{"formula": "(110) Br1 I1 K2 surface", "sg": "P4/mmm", "case": "5.9 Å slab", "xc": "PET-OMAD-S+D3(BJ) (machine-learned potential)", "surface energy [J/m2]": 0.31}
{"formula": "Cd4Te3Se", "sg": "P-43m", "xc": "Stillinger-Weber (force field)", "volume [Å³/atom]": 32.3}
{"formula": "Cl2 Ni1 O2 Sn1", "sg": "Pmm2", "case": "neutral nickel vacancy, 24-atom host supercell", "xc": "vdW-DF-cx", "remark": "doubtful: the moment doesn't fit the electron count, so bands are partly filled on this k-mesh", "net spin moment of the cell [μB]": 3.333, "largest spin moment on one atom [μB]": 1.440}
{"formula": "GaAl2As3", "sg": "I-4m2", "case": "(100) surface, 4.0 Å film", "xc": "MACE-MPA-0 (machine-learned potential)", "surface energy [J/m2]": 0.60}
{"formula": "(11-20) Bi1 Ge1 Te2 surface", "sg": "R-3m", "case": "4.1 Å slab", "xc": "BLYP", "calculated band gap [eV]": 0.00}
{"formula": "(11-20) Hg1 S1 Se1 Zn1 surface", "sg": "P3m1", "case": "6.1 Å slab", "xc": "r²SCAN+D4", "ionization energy [eV]": 6.01}
{"formula": "C3 Li2 N3 Na1 O3", "sg": "Cm", "xc": "DFT (PBE)", "transverse speed of sound in a polycrystal [km/s]": 1.946, "elastic Debye temperature [K]": 279.4}
{"formula": "(0001) 4H-Cu surface", "case": "10.3 Å slab", "xc": "DFT (PBEsol)", "density of states within about 0.2 eV of the Fermi level [states/eV per atom]": 0.328}
{"formula": "(010) Ni1 Rb2 Te2 surface", "sg": "Immm", "case": "16.3 Å slab", "xc": "DFT (PBE)", "electron affinity [eV]": 3.53}
{"formula": "MgSiO3", "sg": "C2/m", "case": "(100) surface, 6.3 Å film", "xc": "PBE+D4", "remark": "doubtful: it includes the strain energy of another functional's geometry", "surface energy [J/m2]": 0.33}
{"formula": "F4 Ge1 Sn1", "sg": "P21", "case": "2D form, 2 monolayers", "xc": "r²SCAN+rVV10+SOC", "remark": "doubtful", "hole mass (harmonic mean over directions) [m_e]": 3.764}
{"formula": "Cs1 Hg1 S3 Y1", "sg": "Cmcm", "xc": "WC", "calculated band gap [eV]": 1.91}
{"formula": "(11-20) Cd1 Se2 Zn1 surface", "sg": "P3m1", "case": "6.2 Å slab", "xc": "HSE06@PBE", "calculated smallest direct gap [eV]": 2.836, "observed": "bulk Cd1 Se2 Zn1 (alloy, F-43m): band gap 2.1 eV (experimental value quoted from Adachi's 2009 compilation)"}
{"formula": "Ga1 In1 Te2", "case": "substitutional mercury impurity at the gallium site in a sheet, 1/9 substitution", "xc": "hybrid DFT (HSE06)", "remark": "doubtful", "net spin moment of the cell [μB]": 1}
{"formula": "(110) Ge1 O4 Si1 surface", "sg": "I41md", "case": "8.6 Å slab", "xc": "DFT (LDA)", "electron affinity [eV]": 5.89}
{"formula": "Hf2S3Se", "sg": "P3m1", "case": "Nb substituting for Hf (next to 6 S), under -1.5% of biaxial strain in the (0001) plane, 1 in 8", "xc": "hybrid DFT (HSE06)", "remark": "doubtful", "net spin moment of the cell [μB]": 0.498, "largest spin moment on one atom [μB]": 0.281}
{"formula": "Br9 Cs3 P2", "sg": "P-3m1", "xc": "SevenNet-0 (machine-learned potential)", "shear modulus (Hill average) [GPa]": 2.38, "Young's modulus (Hill average) [GPa]": 6.14, "elastic constant C11 [GPa]": 7.81, "elastic constant C12 [GPa]": 3.01, "elastic constant C13 [GPa]": 2.34, "elastic constant C33 [GPa]": 14.01}
{"formula": "In1 N3 Sc1 Y1", "sg": "P-3m1", "case": "substitutional carbon impurity at the nitrogen site (next to 6 In), x_C = 16.7%", "xc": "RPBE", "calculated gap between filled and empty levels [eV]": 0.000}
{"formula": "(10-10) Mo1 N1 surface", "sg": "P63/mmc", "case": "9.9 Å slab", "xc": "DFT (PBE)", "mean distance to the nearest neighbour [Å]": 2.129, "distance between the film's outermost nuclei [Å]": 8.819, "shortest distance between two atoms [Å]": 2.095}
{"formula": "Bi5 Sb1 Se7 Te2", "case": "2D form", "xc": "DFT (LDA)", "remark": "doubtful: it includes the strain energy of another functional's geometry", "energy of mixing from Bi5SbTe9 and Bi5SbSe9 as such sheets [meV/atom]": 29.25}
{"formula": "(001) beta-TaNO surface", "case": "5.1 Å slab", "xc": "PBE0@PBE", "calculated smallest direct gap [eV]": 3.976, "observed": "bulk TaNO (P21/c): smallest direct gap 2.67 eV (powder, optical)"}
{"formula": "Co1 Fe1", "case": "film with its surfaces parallel to the (010) planes, around 10 Å thick, {110} surface in the parent cubic setting", "xc": "DFT (PBEsol)", "net magnetic moment [μB/atom]": 2.20}
{"formula": "spinel ZnGa2O4", "sg": "Fd-3m", "case": "neutral O vacancy, 28-atom cell, from the pure elements", "xc": "DFT (PBEsol)", "formation energy [eV]": 4.94}
{"formula": "Ni6MnSe8", "sg": "Fm-3m", "case": "neutral Se vacancy (5-fold site), 30-atom cell, from the pure elements", "xc": "DFT (PBEsol)", "remark": "doubtful: it includes the strain energy of another functional's geometry", "formation energy [eV]": 1.91}
{"formula": "24H-CdI2", "case": "2D form, 4 monolayers", "xc": "optB88-vdW", "cleavage energy [J/m2]": 0.25}
{"formula": "(010) Lu1 Zr1 surface", "sg": "Cm", "case": "8.2 Å slab", "xc": "DFT (PBEsol)", "work function [eV]": 3.11}
{"formula": "(110) Al2 Ga1 P4 Sc1 surface", "sg": "P4/mmm", "case": "10.3 Å slab", "xc": "DFT (LDA)", "density of states within about 0.2 eV of the Fermi level [states/eV per atom]": 0.328}
{"formula": "Heusler LiPd2Ge", "sg": "Fm-3m", "case": "substitutional aluminum impurity at the germanium site, x_Al = 25%", "xc": "DFT (LDA)", "density of states within about 0.4 eV of the Fermi level [states/eV per atom]": 0.430}
{"formula": "In3P2As", "sg": "I4/mmm", "case": "Al substituting for In (next to 1 As and 5 P), 1 in 15", "xc": "DFT (r2SCAN)", "density of states within about 0.4 eV of the Fermi level [states/eV per atom]": 0.436}
{"formula": "Ga1 In1 Se2", "sg": "Cm", "xc": "PBE+D3(BJ)", "formation energy [eV/atom]": -0.50}
{"formula": "zincblende CdTe", "xc": "DFT (PBEsol)", "volume [Å³/atom]": 34.2, "observed": "volume 34.01 Å³/atom (diffraction)"}
{"formula": "Y2In2AlGa3O12", "sg": "R3", "xc": "DFT (PBE)", "mean electron effective mass [m_e]": 0.30}